Computed values

Task: estimate the the Bethe-Salpeter equation for an X-ray absorption spectrum (on r2SCAN's bands) result for BiSbTe₂S (space group R3m, No. 160).
Answer: S K-edge XANES first-peak cross section (BSE) 0.50 Mb

Task: estimate the r2SCAN+rVV10 result for In2BiP (space group I-42d).
Answer: cell volume per atom 31.0 Å^3/atom

Task: estimate the r2SCAN result for Zr₂TaC (space group R-3m, No. 166).
Answer: Allen-Dynes logarithmic average frequency ωln calculated with the r2SCAN functional 9.2 meV, r2SCAN London penetration depth λL in the clean limit 63 nm, r2SCAN superconducting coherence length in the clean limit 48 nm, r2SCAN superconducting gap anisotropy on the Fermi surface 64 % and r2SCAN-calculated λ × mean-squared phonon energy 315 meV²

Task: estimate the r2SCAN result for Co2Si3 (space group P-3m1).
Answer: G 107 GPa and Young modulus 273 GPa

Q: What does r2SCAN, from the optical spectrum give for Cu₃In (space group P6₃/mmc, No. 194)?
A: The Drude plasma energy ħω_p is 8.39 eV.

Task: estimate the HSE06, on the structure from r2SCAN+U, of the electrons alone, at long wavelengths result for MgMo₂O₄ (space group Fd-3m, No. 227).
Answer: refractive index anisotropy (Δn) 0.000 and refraction index 2.217

Task: estimate the r2SCAN's bands fitted to HSE06's (with spin-orbit coupling) result for CuBSeS (space group Cc, No. 9).
Answer: electronic band gap used (HSE06 hybrid functional, spin-orbit effects included) 2.36 eV

Task: estimate the r2SCAN+rVV10 result for the (010) surface of ScInS3 (space group Cmc21).
Answer: E_vac − E_VBM 6.73 eV

Q: What does r2SCAN+U+rVV10 give for In2V2O7 (space group Pnma)?
A: The maximum local magnetic moment is 0.81 μB, the μ0M is 0.20 T and the energy gain of the FM state over the most stable alternative spin configuration is 3 meV per magnetic atom.

Q: What does r2SCAN give for Na₄TiO₄ (space group P-1, No. 2)?
A: The heat of formation is -2.31 eV/atom.

Task: estimate the HSE06 result for Ag₃AsSe₄ (space group Pmn2₁, No. 31).
Answer: calculated minimum direct band gap 0.97 eV

Task: estimate the r2SCAN result for Th2Zn17-type Y₂Co₁₇.
Answer: heat of formation -0.07 eV/atom

Task: estimate the r2SCAN result for the (411) surface of Ca3Cu4Zn4 (space group Immm).
Answer: electron work function 3.27 eV

Task: estimate the r2SCAN result for HoCoGe3 (space group I4mm).
Answer: bulk modulus B 110 GPa

Q: What does r2SCAN give for Na₂InAlTe₄ (space group I-4, No. 82)?
A: The r2SCAN electronic dielectric constant is 5.45.

Q: What does phonons alone in r2SCAN, at 300 K give for Nd₂Co₃Al₉ (space group Cmcm, No. 63)?
A: The electronic mean free path ℓ at T = 300 K calculated with r²SCAN is 6.1 nm.

Q: What does Boltzmann equation in r2SCAN give for Y₇In₃N₂ (space group I4/mmm, No. 139) (temperature: 300) (remark: without scattering by electrons; metallic, and in good metals electrons carry most of the heat; the lattice part leaves out scattering by electrons, so may be too high)?
A: The Tr(κL)/3 at 300 K from DFT (r2SCAN) and the Boltzmann transport equation is 5.73 W m⁻¹ K⁻¹, the lattice thermal conductivity along the least conductive direction at 300 K (r2SCAN) is 2.26 W m⁻¹ K⁻¹ and the ratio of the largest to the smallest principal lattice thermal conductivity at 300 K calculated with r2SCAN is 3.31.

Task: estimate the HSE06 result for BiScO₃ (space group R3c, No. 161).
Answer: calculated minimum direct band gap 4.49 eV, D_calc 7.19 g/cc and decomposition energy (negative if stable) 37 meV/atom

Q: What does r2SCAN give for hcp Ni?
A: The cell volume per atom is 10.6 Å^3/atom.
Measurements on Ni (Fm-3m) find a volume of 10.94 Å³/atom (diffraction).

Q: What does AMSET without the carriers' screening of phonons (r2SCAN's bands fitted to HSE06's, with spin-orbit coupling) give for Mg2CdTe3 (space group Cc)?
A: The relative contribution of polar optical phonons to hole scattering in the pure crystal at 600 K is 93 %, the p-type power factor anisotropy at 600 K (AMSET, best-axis peak over worst-axis value at the same doping) is 1.2, the maximum p-type power factor along the best axis at 600 K from AMSET is 9.3 μW/(cm K²), the p-type conductivity at p = 10¹⁹ cm⁻³ and 600 K (AMSET) is 16 S/cm and the AMSET carrier mobility at a p-type doping level of 10¹⁹ cm⁻³ and T = 600 K is 10 cm²/Vs.

Task: estimate the PBEsol, with HSE06's band energies result for MgZnS2 (space group Pna21) (carriers: electrons).
Answer: electron mobility μe along the most favorable axis, from full electron–phonon matrix elements 280 cm²/Vs, n-type weighted mobility μn(md*/m0)^(3/2) 33 cm²/Vs, τm (electrons) 40 fs, magnitude of the Seebeck coefficient at an electron concentration of 10¹⁸ cm⁻³ in that model 270 uV/K, acoustic-phonon resistivity share ρac/ρ for electrons (nearest 5%) 10 % and DOS effective mass m*d of electrons with HSE06 band energies 0.24 m_e

Task: estimate the r2SCAN+U result for a schafarzikite-type NiSb₂O₄(210) slab.
Answer: surface energy σ 0.50 J/m2

Q: What does r2SCAN give for La₃PbO (space group Pm-3m, No. 221)?
A: The heat of formation is -1.62 eV/atom.

Task: estimate the r2SCAN result for Na2Mg2O3 (space group P21/c).
Answer: D_calc 2.63 g/cc, decomposition energy (negative if stable) 45 meV/atom and cohesive energy (E_coh) 4.25 eV/atom